Calculated properties

Crystal & Symmetry & Case & experimental value & Method & Remark & Highest optical phonon frequency at Γ [1/cm] \\
\hline
SnGeO4 & Cmmm & -1% biaxial strain in the (001) plane & - & DFT-PBE & without LO-TO splitting & 762 \\
RhCo3Si4 & R3, No. 146 & - & - & DFT-PBE & without LO-TO splitting & 413 \\
Ruddlesden-Popper Ba2SnO4 & - & +3% equibiaxial strain in (001), other strain components zero & - & rigid-ion Morse (force field) & without LO-TO splitting & 585 \\
GaBP2 & P3m1, No. 156 & +1.6% equibiaxial strain in (0001), other strain components zero & - & DFT-PBEsol & without LO-TO splitting & 697 \\
NbSeTe & - & sheet & - & DFT-r2SCAN & without LO-TO splitting & 279 \\
AuCl & I41/amd & - & - & DFT-PBE & without LO-TO splitting & 325 \\
WTe2 & - & two-dimensional crystal, in-plane uniaxial ε = +0.8%, ⊥ shortest lattice translation & - & CHGNet 0.3.0 (machine-learned potential) & without LO-TO splitting & 183 \\
MoAg & Cmmm, No. 65 & ε_[100] = +2.4%, uniaxial & - & MACE-MPA-0 (machine-learned potential) & without LO-TO splitting & 175 \\
cubic PbHfO3 & Pm-3m, No. 221 & - & - & DFT (LDA) & without LO-TO splitting & 604 \\
Ga3Al3As5Sb & P3m1, No. 156 & -1% biaxial strain parallel to (0001) & - & PET-OMat-S (machine-learned potential) & without LO-TO splitting & 366 \\
MnFePd3Ni3 & P2/m, No. 10 & - & - & MACE-MPA-0 (machine-learned potential) & without LO-TO splitting & 241 \\
ZrHfSi4 & P2/c, No. 13 & - & - & SevenNet-0 (machine-learned potential) & without LO-TO splitting & 299 \\
Ti8Ge7C & F-43m, No. 216 & - & - & DFT-PBEsol & without LO-TO splitting & 582 \\
NbSe2 & - & two-dimensional crystal, biaxially strained in plane by +0.5% & - & DFT-PBE & without LO-TO splitting & 282 \\
Rb4PtPdC4 & P-3m1, No. 164 & +1.5% biaxial strain parallel to (0001) & - & PET-MAD-S 1.6 (machine-learned potential) & without LO-TO splitting & 1810 \\
Ga2AlP3 & P3m1 & - & - & DFT-PBEsol & without LO-TO splitting & 440 \\
C15 ScAl2 & Fd-3m & at 5 GPa & - & PET-OMAD-S (machine-learned potential) & without LO-TO splitting & 511 \\
ScInN2 & P4/mmm, No. 123 & - & - & PET-OMAD-S (machine-learned potential) & without LO-TO splitting & 521 \\
WAg & Pm-3m, No. 221 & - & - & DFT-PBE & without LO-TO splitting & 153 \\
AuSbSeTe & P3m1, No. 156 & in the AgSbSeTe lattice & - & DFT-PBE & without LO-TO splitting & 125 \\
TiN & Fm-3m, No. 225 & in the HfN lattice & - & DFT (LDA) & without LO-TO splitting & 327 \\
low quartz (SiO2) & - & - & highest zone-centre phonon = 1157 cm⁻¹ (1.5 K, infrared reflectivity fit) & r²SCAN+D3(BJ)-ATM & without LO-TO splitting & 1161 \\
TaNbN2 & Pmm2, No. 25 & - & - & DFT (LDA) & without LO-TO splitting & 596 \\
L10 CoNi & P4/mmm, No. 123 & at 15 GPa & - & SevenNet-0 (machine-learned potential) & without LO-TO splitting & 332 \\
WMoS2Se2 & Pm, No. 6 & -4.5% biaxial strain parallel to (001) & - & GFN1-xTB (tight binding) & doubtful: it relaxed to a cell whose proportions differ from the given one's by over 8%; without LO-TO splitting & 417 \\
MoReS4 & - & sheet & - & DFT (LDA) & without LO-TO splitting & 417 \\
K3SbNb2O9 & P4/mmm, No. 123 & - & - & SevenNet-0 (machine-learned potential) & without LO-TO splitting & 773 \\
CdHg2Zn5Te8 & Pm, No. 6 & - & - & Stillinger-Weber (force field) & without LO-TO splitting & 271 \\
YZnNi4 & Cmmm, No. 65 & - & - & MACE-MPA-0 (machine-learned potential) & without LO-TO splitting & 282 \\
Ta2NbSi6 & C222 & - & - & MACE-MPA-0 (machine-learned potential) & without LO-TO splitting & 394 \\
thortveitite-type In2Si2O7 & - & at 12 GPa & In2Si2O7 (C2/m) at ambient pressure: highest zone-centre phonon = 1175 cm⁻¹ (infrared spectroscopy) & DFT-PBEsol & without LO-TO splitting & 1184 \\
FeCoPtNi & Pmmm, No. 47 & - & - & PW91 & without LO-TO splitting & 234 \\